Calculations on the (010) surface of MgZnO2 (Pmc21) (11.2 Å film) with LDA yield a calculated minimum direct energy gap of 1.870 eV. Measurements on MgZnO2 (alloy, P63mc) find a band gap of 4.5 eV (film).
With HSE06@PBE, we obtain for a free-standing 2D crystal of SnSSe (P6<sub>3</sub>mc, hexagonal) (1 layer) a calculated minimum direct energy gap of 2.097 eV.